{"compound": "MoC", "space_group": "Cmcm", "system": "at 4 GPa", "method": "r2SCAN+SOC", "density of states N(E) averaged over approximately E_F ± 0.2 eV [states/eV per atom]": 0.469, "⟨v_F⟩ [10⁵ m/s]": 6.132}
{"compound": "Ba1 Ca1 Sb1", "space_group": "P4/nmm", "method": "DFT-HSE06", "calculated VBM–CBM gap [eV]": 0.00}
{"compound": "C3 S1 Se2 Y6", "space_group": "C2/m", "system": "+1.5% biaxial (001) strain at constant perpendicular cell length", "method": "DFT-PBEsol", "remark": "without LO-TO splitting", "maximum zone-center phonon frequency (no LO-TO splitting) [cm-1]": 437}
{"compound": "H6 Rb2 Si1", "space_group": "Fm-3m", "method": "DFT (LDA)", "hole eff. mass (directional harmonic avg.) [m0]": 1.091, "G_Hill [GPa]": 12.45, "aggregate Young's modulus Y (VRH) [GPa]": 31.89, "C11 [GPa]": 38.99, "C12 [GPa]": 16.84, "C44 [GPa]": 13.47}
{"compound": "As1 Cu5 Y1", "space_group": "P4/mmm", "method": "vdW-DF3-opt2", "density of states N(E) averaged over approximately E_F ± 0.2 eV [states/eV per atom]": 0.437}
{"compound": "monoclinic copper germanium sulphide", "space_group": "Cc", "system": "biaxially strained by +0.75% in the (001) plane", "method": "vdW-DF-cx", "calculated smallest valence-to-conduction band gap at the same k-point [eV]": 0.159, "observed": "unstrained Cu2GeS3 (Cc): band gap 1.59 eV (exciton photoluminescence)"}
{"compound": "ordered MgS₀.₅Te₀.₅", "space_group": "R3m", "system": "biaxially strained by +4.5% in the (0001) plane", "method": "PET-MAD-S 1.6 (machine-learned potential)", "E_strain [meV atom⁻¹]": 26.64, "half-trace of the in-plane stress tensor (compression negative) [GPa]": 3.206}
{"compound": "Mo1 Si8 Ti1 W2", "space_group": "Cmmm", "method": "r2SCAN+SOC", "density of states N(E) averaged over approximately E_F ± 0.4 eV [states/eV per atom]": 0.228}